Calculated properties

formula  space group  case  observed  functional  remark  result
orthorhombic BaTa₈O₁₄  Pbam  temperature: 300, mass of: Ta, mass: 92.9  -  Boltzmann equation in r²SCAN, with Ta's mass set to 92.9  -  relative coherence contribution to the lattice thermal conductivity at 300 K (BTE, r2SCAN, one element's mass changed) 4.52 %; 4-phonon to total scattering rate ratio τ_4ph⁻¹/τ_tot⁻¹ for heat-carrying modes with one element's mass rescaled (phonon BTE, r2SCAN, 300 K) 2.8 %; κ-weighted median phonon MFP at 300 K with mass substitution on one element (Boltzmann transport, r2SCAN meta-GGA) 96.0 nm; BTE-calculated LTC along the a axis at 300 K using r2SCAN with one element assigned a different mass 7.58 W/mK; κ_L along b at 300 K (r2SCAN, phonon BTE, modified mass for one element) 8.87 W/mK; r²SCAN Boltzmann transport lattice thermal conductivity κ_lat along c at 300 K with an artificial mass for one element 11.18 W/mK
monoclinic Mg₂Zr₄O  C2/m  -  -  r2SCAN  -  volume 19.8 Å³ per atom
chalcopyrite BeSiAs2  I-42d  temperature: 300, grain: 20, mass of: Be, mass: 112.4  -  Boltzmann equation in r²SCAN+rVV10, with Be's mass set to 112.4  -  relative coherence contribution to the lattice thermal conductivity at 300 K (BTE, r2SCAN, one element's mass changed) 0.49 %; 4-phonon to total scattering rate ratio τ_4ph⁻¹/τ_tot⁻¹ for heat-carrying modes with one element's mass rescaled (phonon BTE, r2SCAN, 300 K) 5.2 %; κ-weighted median phonon MFP at 300 K with mass substitution on one element (Boltzmann transport, r2SCAN meta-GGA) 237.1 nm; BTE-calculated LTC along the a axis at 300 K using r2SCAN with one element assigned a different mass 26.51 W/mK; κ_L along b at 300 K (r2SCAN, phonon BTE, modified mass for one element) 26.51 W/mK; r²SCAN Boltzmann transport lattice thermal conductivity κ_lat along c at 300 K with an artificial mass for one element 26.72 W/mK
rhombohedral CsTe₂O₆  R3̄m  (022̄1) slab  -  r2SCAN  -  surface energy γ 0.71 J m⁻²
orthorhombic PuRuB₄  Cmmm  -  -  r2SCAN  -  net magnetization 0.00 μB/atom
SrTa2O6  C2/c  -  SrTa2O6 (Pnma): volume = 13.12 Å³/atom (diffraction)  r²SCAN+rVV10  -  volume 12.7 Å³ per atom
orthorhombic Bi₃GaS₆  Cmc2₁  -  -  HSE06  -  calculated minimum vertical gap between the valence and conduction bands 2.17 eV
orthorhombic Sr₂GeSe₂S₂  Ama2  -  -  PBEsol, with HSE06's band energies  -  acoustic-mode share of the resistance to electron transport, to the nearest 5 percent 5 %; electron momentum scattering time 12 fs; mobility of electrons along the most favourable axis, calculated with full matrix elements 42 cm² V⁻¹ s⁻¹; absolute value of the Seebeck coefficient S at n = 10¹⁸ cm⁻³ (n-type, same model) 390 μV K⁻¹; electron density-of-states effective mass (HSE06) 0.52 m₀; hole transport lifetime τ_tr 7 fs
Ag2MgO4  I41/amd  -  -  r²SCAN+U  -  shear modulus μ 28 GPa; modulus of elasticity 75 GPa
monoclinic Cu₂ZnSiTe₃S  Cm  -  -  r²SCAN+rVV10  -  bulk modulus B 66 GPa
tetragonal LiNdSb₂  P4/nmm  -  -  Meep, on r²SCAN  -  polarization extinction ratio (PER) of the wire grid at 248 nm 27.9 dB; wire-grid transmission for the passed polarisation at 248 nm 46 %
orthorhombic HfSnO₄  Cmmm  -  -  a calculation of effective masses (r²SCAN on HSE06's structure, without spin-orbit coupling)  -  conduction-band density of states effective mass 0.37 m₀; hole density-of-states effective mass 1.79 m₀; ⟨m_h*⟩ 1.84 m₀; minimum CB to CB+1 separation ΔE_min around the CBM 1.94 eV; smallest principal value of the conduction-band effective mass tensor 0.35 m₀; effective electron mass m_n* in the direction of largest mass 0.43 m₀
tetragonal Ga₂GeSe  I4̄2d  -  -  r²SCAN with the gap of HSE06, with independent particles  -  maximum principal index of refraction at λ = 1550 nm 3.54
tetragonal Cu₃SbTe₄  I4̄2m  temperature: 300, mass of: Te, mass: 55.5  -  Boltzmann equation in r²SCAN, with Te's mass set to 55.5  without scattering by electrons; metallic, and in good metals electrons carry most of the heat; the lattice part leaves out scattering by electrons, so may be too high  κ_L along b at 300 K (r2SCAN, phonon BTE, modified mass for one element) 7.94 W/mK; r²SCAN Boltzmann transport lattice thermal conductivity κ_lat along c at 300 K with an artificial mass for one element 6.41 W/mK
monoclinic Zr₂NiP  P2₁/m  -  -  r2SCAN  -  net magnetization 0.00 μB/atom
rhombohedral NdCu₃S₃  R3̄  -  -  HSE06  4f levels left out  calculated band-gap energy 2.00 eV